Calculated properties

DFT-r2SCAN run on monoclinic Ca₃Al₂As₄ [No. 15] finished: magnetic moment per atom = 0.00 μB/atom
r²SCAN+rVV10 run on monoclinic Sn₂TeCl₂ [No. 12] finished: magnetic moment per atom = 0.00 μB/atom
DFT-r2SCAN run on hexagonal BeWN₂ [No. 187] finished: magnetic moment per atom = 0.00 μB/atom
DFT-r2SCAN run on γ′-Ni3Al [Pm-3m] finished: magnetic moment per atom = 0.23 μB/atom; vs experiment: net moment = 0.0563 μB/atom (at a low temperature)
rev-vdW-DF2 run on trigonal zinc phosphorus triselenide [No. 162] finished: magnetic moment per atom = 0.00 μB/atom
rev-vdW-DF2 run on trigonal CdBrCl [No. 156] finished: magnetic moment per atom = 0.00 μB/atom
DFT-r2SCAN run on SrNb2O6 [P21] finished: magnetic moment per atom = 0.00 μB/atom
PBE0 run on trigonal BaGaO(BO₃) [No. 143] finished: magnetic moment per atom = 0.00 μB/atom
r²SCAN+rVV10 run on Ti2O3 [Cmcm] finished: magnetic moment per atom = 0.00 μB/atom
DFT-r2SCAN run on monoclinic ScInS₂Cl₂ [No. 13] finished: magnetic moment per atom = 0.00 μB/atom
DFT-r2SCAN run on Li2TbO2 [I4/mmm] (remark: 4f moments left out) finished: magnetic moment per atom = 0.00 μB/atom
DFT-PBE run on trigonal Mg₂Rh₂AgCd [No. 164] finished: magnetic moment per atom = 0.00 μB/atom
r²SCANh run on LiSr2MnH6 [Fm-3m] finished: magnetic moment per atom = 0.00 μB/atom
DFT-r2SCAN run on orthorhombic Pd₃Bi [No. 51] finished: magnetic moment per atom = 0.00 μB/atom
r²SCAN+rVV10 run on K2TeI2Cl4 [C2/m] finished: magnetic moment per atom = 0.00 μB/atom
r²SCAN+rVV10 run on cubic CaMgNiH₄ [No. 198] finished: magnetic moment per atom = 0.00 μB/atom